compound  symmetry  system  theory  remark  result  observed
α-elemental tin  Fd-3m, no. 227  (001) in-plane biaxial strain of -3%  DFT-LDA  -  DOS near EF (about ±0.2 eV) 0.054 states/eV per atom; strain-induced change in total energy 13.77 meV atom⁻¹; mean in-plane stress (negative in compression) -2.227 GPa  -
KTaO3  Pm-3m  -3% uniaxial strain along [001]  r2SCAN meta-GGA  -  volume 12 Å^3/atom  unstrained KTaO3 (Pm-3m): volume 12.69 Å³/atom (298 K, diffraction)
L21 TiPd2Sn  -  -  r2SCAN meta-GGA  -  volume 17 Å^3/atom  -
In3P2As  I-4m2, no. 119  -  DFT (PBEsol)  -  formation energy -0.2 eV per atom  -
anduoite (ruthenium diarsenide)  -  (001) in-plane biaxial strain of +2%  PET-MAD-S 1.6 (machine-learned potential)  -  volume 17 Å^3/atom  unstrained RuAs2 (Pnnm): volume 16.61 Å³/atom (diffraction)
ScInN2  P4/mmm  at 3 GPa  DFT (PBEsol)  doubtful  hole effective mass (harmonic mean over directions) 0.509 m₀  -
calcium difluoride (CaF2)  Fm-3m, no. 225  (001) in-plane biaxial strain of -1%  PET-OMat-S (machine-learned potential)  -  strain-induced change in total energy 1.554 meV atom⁻¹; mean in-plane stress (negative in compression) -1.800 GPa  -
ordered Hf0.5Ti0.5N  R3m, no. 160  -  DFT (PBE)  -  formation energy -1.4 eV per atom  -
ordered Zn0.5Hg0.5S  P-4m2, no. 115  -  DFT (PBE)  -  volume 23 Å^3/atom  -
rock-salt LiCl  Fm-3m  -  DFT (PBEsol)  -  ν_VRH 0.223; polycrystalline longitudinal elastic wave velocity vl 5.572 km s⁻¹; polycrystalline transverse sound velocity 3.325 km s⁻¹; θD from elastic constants 433.0 K  Poisson's ratio 0.244 (single crystal, 300 K), longitudinal speed of sound 5.26 km/s (298 K), transverse speed of sound 3.108 km/s (rock salt, 300 K, Hill average of measured single-crystal constants, ultrasonic pulse), Debye temperature 422 K
CsCl-type ruthenium monosilicide  Pm-3m, no. 221  -0.75% axial strain in the [110] direction  DFT (PBE)  -  volume 13 Å^3/atom  -
D022 TaAl3  I4/mmm  -2.4% biaxial strain in the (110) plane  DFT (PBEsol)  -  ε⊥ (normal to the (110) plane) 0.807 %  -
metallic silver (Ag)  -  at a pressure of 3 GPa  DFT (PBE)  -  average Fermi velocity 14.30 10⁵ m/s; intraband plasma frequency ωp (isotropic average) 9.337 eV; product of resistivity and electron mean free path, averaged over directions 8.212 10⁻¹⁶ Ω m²  Ag (Fm-3m) at ambient pressure: plasma energy 9 eV (approximate, Drude plasma energy)
HfAl3  Fmmm  -  DFT (PBE)  -  volume 17 Å^3/atom  -
In2Ni intermetallic  I4/mcm, no. 140  -  DFT-LDA  -  theoretical energy band gap 0.0 eV  -
Sn2Cu intermetallic  P-3m1, no. 164  -  DFT (PBEsol)  -  formation energy 0.1 eV per atom  -
ScCu2 intermetallic  I4/mmm, no. 139  -  PET-OMAD-S (machine-learned potential)  -  B0 108 GPa  -
fluorite cadmium difluoride  Fm-3m, no. 225  -  GW (G0W0@PBE)  -  theoretical lowest direct bandgap 6.170 eV  smallest direct gap 8.4 eV
B2NAs  P-4m2, no. 115  +2% biaxial strain in (100), no Poisson relaxation  r2SCAN meta-GGA  -  strain-induced change in total energy 12.43 meV atom⁻¹; mean in-plane stress (negative in compression) 10.24 GPa  -
AlB2-type ScB2  P6/mmm  at 20 GPa  PET-OMAD-S (machine-learned potential)  without LO-TO splitting  highest phonon wavenumber at q = 0 (without LO–TO splitting) 876 cm⁻¹  -
ordered In0.25Al0.75As  P-43m, no. 215  -  PET-OMAD-S (machine-learned potential)  -  volume 24 Å^3/atom  -
ordered Ga0.5Al0.5N  R3m, no. 160  -  DFT (PBE)  -  hole effective mass (harmonic mean over directions) 0.506 m₀  -
RuCuAl2 intermetallic  P4/mmm, no. 123  -  MACE-MPA-0 (machine-learned potential)  -  B0 161 GPa  -
zinc-blende aluminum monophosphide  F-43m, no. 216  -  DFT (PBEsol)  -  volume 20 Å^3/atom  -